First-principles data

We ran r2SCAN+rVV10 on α-tungstic oxide in #129 (+2.25% strain along the [001] axis, no transverse cell relaxation) (remark: doubtful) and found that its directionally averaged hole effective mass (harmonic mean) is 1.646 m0.
When Fe₃Pd₅ in #6 is calculated with MACE-MPA-0 (machine-learned potential) (remark: without LO-TO splitting), the highest Γ-point phonon frequency is 245 cm^-1.
When CsCl-type rhodium aluminide (P = 7.5 GPa) is calculated with PET-MAD-S 1.6 (machine-learned potential), the atomic volume is 12.7 A^3/atom.
When MgZn₃GeO₆ in #160 is calculated with rigid-ion Morse (force field), the lowest zone-center optical phonon frequency (negative if imaginary) is 60.26 cm^-1.
We ran DFT-PBEsol on CdZnGe₄O₁₀ in #38 and found that its atomic volume is 11.3 A^3/atom.
When Ba₂ZrNbO₆ in #123 is calculated with MACE-MPA-0 (machine-learned potential), the arithmetic mean of the Voigt and Reuss shear moduli is 76.98 GPa, the Hill Young's modulus E_H is 197.5 GPa, the elastic stiffness c11 is 284.8 GPa, the elastic stiffness c12 is 84.88 GPa, the elastic stiffness c13 is 86.00 GPa and the elastic stiffness c33 is 279.1 GPa.
When ordered Si₀.₅Ge₀.₅ in #194 is calculated with DFT-r2SCAN, the bulk modulus B_0 is 81 GPa.
We ran DFT-PBEsol on ordered Hg₀.₂₅Zn₀.₇₅S in #156 (biaxial ε_∥ = +0.75%, (0001) plane) and found that its m_e* is 0.11 m0.
We ran CHGNet 0.3.0 (machine-learned potential) on LaFe2BiO6 in R32 and found that its lowest zone-center optical phonon frequency (negative if imaginary) is -84.24 cm^-1.
When CuAu-ordered Ga₀.₅Al₀.₅N in #115 (biaxial ε_∥ = +2%, (001) plane) is calculated with RPBE, the strain energy per atom is 6.941 meV/atom and the average in-plane normal stress (+ tensile, − compressive) is 4.702 GPa.
We ran optB88-vdW on Si₇Ge₄Sn₃ in #8 and found that its bulk modulus B_0 is 61 GPa.
We ran HSE06@PBE on orthorhombic tritantalum pentanitride (biaxial ε_∥ = -1%, (001) plane) and found that its calculated lowest direct bandgap is 2.655 eV.
We ran DFT-r2SCAN on wurtzite boron monoarsenide in #186 and found that its formation energy per atom is -0.10 eV per atom.
Experiment gives unstrained ZnTe (F-43m) a refractive index of 2.7 (n_infinity, electronic long-wavelength limit). Experiment gives unstrained ZnTe (zincblende, F-43m) an electronic permittivity of 7.3. We ran DFT-PBE on zinc telluride in #216 (biaxial ε_∥ = +2%, (001) plane) (remark: doubtful) and found that its average high-frequency dielectric constant is 9.289 and its long-wavelength index of refraction (isotropic average) is 3.048.
We ran DFT-PBEsol on a sheet of W2MoS6 (+0.8% uniaxial strain in its plane, at right angles to a shortest lattice vector) and found that its in-plane transverse strain is -0.167 %.
Measurements on unstrained SiO2 (C2221) find a volume of 15.08 Å³/atom (diffraction). When orthorhombic tridymite (silicon dioxide) in #20 (-0.8% strain applied along the [100] axis) is calculated with DFT-r2SCAN, the atomic volume is 14.7 A^3/atom.
When K₄MnPtF₁₂ in #166 is calculated with DFT-PBE, the magnetic moment per atom is 0.17 μ_B/atom.
We ran DFT-PBE on Ba₂SrTi₃O₉ in #25 (+1% strain applied along the [010] axis) and found that its atomic volume is 13.0 A^3/atom.
We ran DFT-PBEsol on Zr₂TiNiSi₄ in #6 (ε_biax = -3% in the (010) plane, all other strains zero) and found that its mean distance to the closest neighbouring atom is 2.394 Å, its shortest center-to-vertex distance in the Ti coordination polyhedron is 2.480 Å and its maximum first-shell bond length around titanium is 2.725 Å.
When MoCTe in #36 is calculated with DFT (LDA), the DOS within ~0.2 eV of E_F is 0.529 states/eV per atom.
We ran DFT-PBE on WTa₂Ge₂Si₄ in #5 and found that its formation energy per atom is -0.28 eV per atom.
When Mn2OSe in P-4m2 (+2% biaxial strain in the (001) plane) is calculated with DFT-PBEsol, the atomic volume is 15.8 A^3/atom.
We ran DFT-r2SCAN on YAlGa2N4 in I-4 (-1.6% uniaxial strain along [001]) and found that its m_e* is 0.26 m0.
When titanium monosilicide in #65 (ε_biax = +4.5% in the (010) plane, all other strains zero) is calculated with RPBE, the lowest zone-center optical phonon frequency (negative if imaginary) is 103.8 cm^-1.
Measurements on unstrained GeO2 (P3121) find a volume of 13.54 Å³/atom (298 K, diffraction). When hexagonal germanium oxide (+0.75% strain applied along the [11̄00] axis) is calculated with SevenNet-0 (machine-learned potential), the atomic volume is 14.4 A^3/atom.
We ran PBE+D3(BJ) on SiCO4 in Cmmm and found that its formation energy per atom is -0.91 eV per atom.
When a sheet of Bi4SeTe5 (+2% uniaxial strain along a shortest lattice vector) is calculated with HSE06@PBE (remark: doubtful), the electron affinity (EA) is 4.64 eV.
We ran DFT (LDA) on an atomically thin sheet of BiSbS₃ (ΔL/L_0 = +1.5% along the in-plane direction orthogonal to a shortest lattice vector, other dimensions clamped) (remark: doubtful) and found that its IP is 6.03 eV.
We ran DFT-r2SCAN on Na3PS2Se2 in Fmm2 and found that its directionally averaged hole effective mass (harmonic mean) is 0.788 m0, its arithmetic mean of the Voigt and Reuss shear moduli is 12.66 GPa and its Hill Young's modulus E_H is 32.32 GPa.
When HfSeTe in #164 is calculated with DFT-PBE, the DOS within ~0.2 eV of E_F is 0.221 states/eV per atom.
When GeBi₃SbSe₇ in #156 is calculated with DFT-PBE (remark: doubtful: the gap is so narrow that the bands may be inverted), the m_e* is 0.13 m0.
When Cd₃Hg₃S₅Se in #156 is calculated with DFT-PBE, the calculated E_gap is 0.00 eV.